Simulation summary

HCl (hydrogen chloride) [I4mm]
functional: GW (G₀W₀@LDA)
calculated smallest direct gap: 8.576 eV

In7As3PSb3 [P1]
functional: PET-OMat-S+D3(BJ) (machine-learned potential)
volume: 31 Å³/atom

beta-HgS [F-43m]
functional: revPBE
volume: 28 Å³/atom
measured: volume 25.05 Å³/atom (diffraction)

LaCrGe3 [P63/mmc], spins alternating (0001) planes
functional: DFT (PBEsol)
density of states within about 0.2 eV of the Fermi level: 0.630 states/eV per atom
largest spin moment on one atom: 1.827 μB
measured: LaCrGe3 (hexagonal BaNiO3-type, P63/mmc): ordered moment 1.22 μB (for Cr, neutron diffraction)

Ba4HfSnPb2O12 [P4/mmm]
functional: MACE-MPA-0 (machine-learned potential)
volume: 16 Å³/atom

neodymium iron nickel arsenide (Nd2Fe3Ni9As7) [P-6]
functional: DFT (PBE)
energy of formation: -0.5 eV/atom

Ga2Al2Sb3As [R3m], (11-20) in-plane biaxial strain of +1%
functional: HSE06 hybrid DFT
remark: doubtful: it includes the strain energy of another functional's geometry
energy relative to the unstrained cell: 7.548 meV/atom

Ag-Cu-Sn compound Ag5CuSn2 [Pmm2], ε_biax = -3% in the (010) plane, all other strains zero
functional: vdW-DF-cx
density of states within about 0.2 eV of the Fermi level: 0.255 states/eV per atom
mean in-plane stress, positive in tension: -8.369 GPa

Pt3PdGeSi3 [Pm]
functional: r2SCAN+rVV10
density of states within about 0.2 eV of the Fermi level: 0.248 states/eV per atom

indium aluminum nitride (In5Al3N8) [P3m1], ε_biax = +1.6% in the (0001) plane, all other strains zero
functional: DFT (PBE)
hole mass (harmonic mean over directions): 0.247 m_e
energy relative to the unstrained cell: 6.538 meV/atom
mean in-plane stress, positive in tension: 4.910 GPa

Ge5Si3 [Pmm2], +0.75% uniaxial deformation along [100]
functional: DFT (PBEsol)
calculated band gap: 0.4 eV

Ta-Ti-Ru-Co compound TaTiRu3Co3 [P4mm], (001) in-plane biaxial strain of -2%
functional: r2SCAN meta-GGA
calculated band gap: 0.0 eV

Ti2SiO6 [C2], -2% uniaxial deformation along [001]
functional: DFT (PBEsol)
remark: doubtful
mean electron mass: 1.78 m_e

SnGeSiN4 [Cm], +1% biaxial strain in the (001) plane
functional: PBE0@PBE
calculated band gap: 2.9 eV

SnSe2 (tin diselenide), free-standing 2D crystal, biaxial strain ε_∥ = +3%
functional: SCAN
calculated smallest direct gap: 1.389 eV

zirconium tantalum niobium nitride (ZrTa3Nb4N8) [P3m1], (0001) in-plane biaxial strain of +0.75%
functional: PET-OMAD-S (machine-learned potential)
volume: 11 Å³/atom

SnGeSi10 [Cm]
functional: r2SCAN meta-GGA
remark: doubtful: it includes the strain energy of another functional's geometry
energy of formation: 0.1 eV/atom

Mn-Fe-Pt-Ni compound MnFe2Pt4Ni5 [Pmm2]
functional: PET-OMat-S (machine-learned potential)
remark: without LO-TO splitting
top optical phonon: 262 cm-1

Ni2Si [Fm-3m]
functional: DFT-LDA
energy of formation: -0.4 eV/atom
measured: Ni2Si (anti-PbCl2 type, low-temperature form, Pnma): formation enthalpy -132 kJ/mol (298 K)

SnSSe [P6_3mc], (0001) in-plane biaxial strain of +1.5%
functional: PET-OMat-S+D3(BJ) (machine-learned potential)
energy relative to the unstrained cell: 4.434 meV/atom
mean in-plane stress, positive in tension: 1.932 GPa

Cs2GeCl3I3 [R3m], +1.5% uniaxial deformation along [0001]
functional: DFT (PBEsol)
mean transverse strain: -0.220 %

ruthenium niobium oxide (RuNbO4) [Cmmm]
functional: DFT (PBEsol)
density: 6.471 g/cm³
mean distance to the nearest neighbour: 1.997 Å
lattice constant a: 6.497 Å
lattice constant b: 6.595 Å
lattice constant c: 3.090 Å
mean distance from the Ru site to its 6 nearest neighbours: 1.997 Å

ruthenium cobalt silicide (RuCo3Si8) [Cmmm], pressurized to 2.5 GPa
functional: r2SCAN meta-GGA
density of states within about 0.4 eV of the Fermi level: 0.378 states/eV per atom

Hf2CN [R-3m], under uniaxial strain of +3% in the [0001] direction, other dimensions fixed
functional: CHGNet 0.3.0 (machine-learned potential)
energy relative to the unstrained cell: 12.57 meV/atom
uniaxial stress, positive in tension: 10.50 GPa

GeCSi6 [Cm], (100) in-plane biaxial strain of -3.6%
functional: PET-MAD-S 1.6 (machine-learned potential)
volume: 17 Å³/atom

TaNbCN [R3m]
functional: DFT (PBE)
volume: 11 Å³/atom

platinum nickel silicide (PtNiSi) [F-43m]
functional: SCAN
remark: doubtful: it includes the strain energy of another functional's geometry
energy of formation: -0.2 eV/atom

MgGePb2N4 [Ama2]
functional: optB88-vdW
energy of formation: 0.1 eV/atom

cadmium mercury sulfide (CdHgS2) [P3m1], ε_biax = -3.6% in the (10-10) plane, all other strains zero
functional: DFT (PBEsol)
lowest optical phonon at the zone centre (negative if imaginary): 16.33 cm⁻¹

GaAsP2Se6 [R3]
functional: rVV10
hole mass (harmonic mean over directions): 0.557 m_e
shear modulus (Hill average): 6.87 GPa
Young's modulus (Hill average): 18.81 GPa
elastic constant C11: 49.32 GPa
elastic constant C12: 34.29 GPa

Mg5Zn2S7 [Immm]
functional: vdW-DF-cx
remark: doubtful
hole mass (harmonic mean over directions): 0.643 m_e

Ga4B2N3P3 [P3m1], at 1.5 GPa
functional: r2SCAN+rVV10
density of states within about 0.4 eV of the Fermi level: 0.143 states/eV per atom